Computed values

Formula, Space group, Case, Method, Remark, Calculated minimum direct band gap [eV], measured
β-cristobalite-type GeO2, I-42d, -, GW (G0W0@PBE), -, 6.750, "GeO2 (rutile, P42/mnm): band gap = 4.68 eV (10 K, optical absorption)"
GeSi3O8, Cmmm, "+3% biaxial strain in the (010) plane, other dimensions held", PBEsol+D3(BJ), -, 2.762, -
CuPt-ordered InAlP2, -, -4.5% biaxial strain in the (0001) plane, DFT (LDA), -, 1.372, "Al0.5In0.5P (alloy, F-43m): smallest direct gap = 2.61 eV (film, 6e+17 carriers per cm³, p-type cladding layer in laser structure, photoreflectance)"
perovskite MgGeO3, Pnma, -1.5% uniaxial strain along [001], HSE06@PBE, -, 4.786, "unstrained MgGeO3 (Pbca): optical gap = 5.68 eV (polycrystal, 295 K, diffuse reflectance)"
SiO2, I4/mmm, -2% uniaxial strain along [100], HSE06@PBE, -, 7.196, "unstrained SiO2 (P42/mnm): optical gap = 8.75 eV (single crystal, 290 K, optical absorption threshold)"
Sc2SeTe2, -, 2D sheet, DFT-PBE, -, 1.142, -
AlPO4, P21, +3% biaxial strain in the (010) plane, DFT-PBE, -, 5.370, -
Li6PAs, P-6m2, +3% biaxial strain in the (10-10) plane, HSE06@PBE, -, 2.308, -
Al2NP, P3m1, -, DFT-HSE06, -, 0.208, -
CdZnSSe, P3m1, -, DFT-r2SCAN, -, 1.590, "Cd0.5Zn0.5S0.5Se0.5 (wurtzite, P63mc): band gap = 2.43 eV (film, 300 K, optical transmission)"
beta-ZrNCl, -, -, DFT-HSE06, -, 3.207, "smallest direct gap = 3.4 eV (at an unstated temperature, by optical absorption)"
GaAlSb2, R3m, -0.75% uniaxial strain along [0001], HSE06@PBE, -, 0.809, -
GaAlN2, P3m1, -, GW (G0W0@PBEsol), -, 3.964, -
marcasite-type OsP2, -, +1% uniaxial strain along [100], DFT-HSE06, -, 1.853, -
Al5P2As3, R3m, -, DFT-r2SCAN, -, 2.719, -
Al4PSbAs2, I-4, -, PBE0, -, 2.429, -
In3GaP4, R3m, "-2.4% biaxial strain in the (0001) plane, other dimensions held", LAK, -, 1.624, "In0.75Ga0.25P (P63mc): band gap = 1.6 eV (nanostructure, 10 K, photoluminescence assigned to band-to-band emission)"
SnCdO2, P21/m, on the lattice of SnZnO2, PBEsol0, doubtful, 2.187, -
Pb5S4Te, I4/m, -, DFT (LDA), doubtful: the gap is so narrow that the bands may be crossed or inverted, 0.023, -
GeSiO4, Cmmm, -, PBE0@PBE, -, 5.886, -
SnSiO4, Cmmm, -1.6% biaxial strain in the (100) plane, r²SCAN+D3(BJ), -, 2.773, -
InGa2Al3N6, P3m1, -, PBE0@PBE, -, 3.041, -
SrO, P63/mmc, started as wurtzite, PBE+D4, -, 2.665, "SrO (phase not stated): smallest direct gap = 5.79 eV (2 K, at X)"
Ba2ZnSb2, Ibam, +1% biaxial strain in the (001) plane, DFT-PBE, -, 0.682, -